How well do first-principles methods describe In6Ga2PtO8 (Fm-3m)?

### Lattice constant a
| source | value | notes |
|---|---|---|
| DFT-r2SCAN | 10.03 Å | calculated |
| DFT-HSE06 | 10.02 Å | calculated |
| expt. | 10.013 Å | powder, diffraction |